First-principles data

compound  space group  system  experiment  theory  remark  result
Ti4CrMoNi2  P4/mmm, no. 123  -  -  AM05  doubtful: it includes the strain energy of another functional's geometry  formation energy per atom -0.24 eV atom⁻¹
AuIF6  Immm, no. 71  -  -  DFT (PBEsol)  doubtful  avg. NN distance rNN 2.060 Å
C22H19NOSe  P1, no. 1  under 3 GPa pressure  C22H19NOSe (P1) at ambient pressure: volume 10.32 Å³/atom (100 K, diffraction)  rVV10  -  atomic volume 8.7 Å^3/atom
ordered Ga0.5Al0.5N  P3m1, no. 156  P3m1 configuration, 38% heteroatomic pairs  -  r2SCAN meta-GGA  -  E_rel (reference: P3m1 ordering, 25% unlike pairs) 0.512 meV/atom
Ti2C  P-3m1, no. 164  -  -  HSEsol  -  calculated band-gap energy 0.00 eV
Lu3Zn4Si2  P-62m, no. 189  -  -  AM05  -  formation energy per atom -0.58 eV atom⁻¹
Sr2MgMoO6  P-1, no. 2  -  -  r2SCAN meta-GGA  doubtful: it includes the strain energy of another functional's geometry  formation energy per atom -2.95 eV atom⁻¹
zinc-blende BeSe  F-43m  -2% biaxial strain in the (111) plane  unstrained BeSe (F-43m): band gap 4.0 eV  DFT-LDA  -  calculated band-gap energy 3.42 eV
IrSn  Cmcm  -  IrSn (P63/mmc): volume 19.05 Å³/atom (diffraction)  r2SCAN meta-GGA  -  atomic volume 19.5 Å^3/atom
USbSe  P4/nmm, no. 129  -  volume 25.20 Å³/atom (diffraction)  PET-OMat-S (machine-learned potential)  -  atomic volume 25.1 Å^3/atom
V3In  Cmcm, no. 63  with the lattice vectors of V3Al  -  r2SCAN meta-GGA  -  elastic Debye temperature θD 449.7 K
Rb4AuH3  Fmmm, no. 69  -  -  DFT-LDA  doubtful: the cells may differ in a second way, such as a distortion that only some of them made, so their differences needn't come from the stated change  calculated smallest direct gap 1.701 eV
BiTiF6  R-3  -  -  DFT (PBEsol)  -  magnetization M 0.12 μB per atom
ZrSiC2  R3m, no. 160  -  -  SevenNet-0 (machine-learned potential)  -  lowest zone-centre optic mode frequency (negative when imaginary) 32.47 cm-1
RbAuO2  Cmcm, no. 63  -  density 6.2 g/cm³ (KCuO2 type, X-ray diffraction), a = 4.56, b = 12.3, c = 5.96 Å (on the paper's own axes)  DFT (PBEsol)  -  ρ_calc 6.023 g cm⁻³; avg. NN distance rNN 2.216 Å; lattice parameter along the a axis 4.693 Å; cell length b 12.15 Å; c 6.082 Å; average of the 6 shortest interatomic distances from the Rb site 2.916 Å
Hf3Pd2Al3  P-62m, no. 189  [1-100] axis strained uniaxially by -1%  -  r2SCAN+rVV10  -  N(E) within ~0.2 eV of EF 0.527 states/eV per atom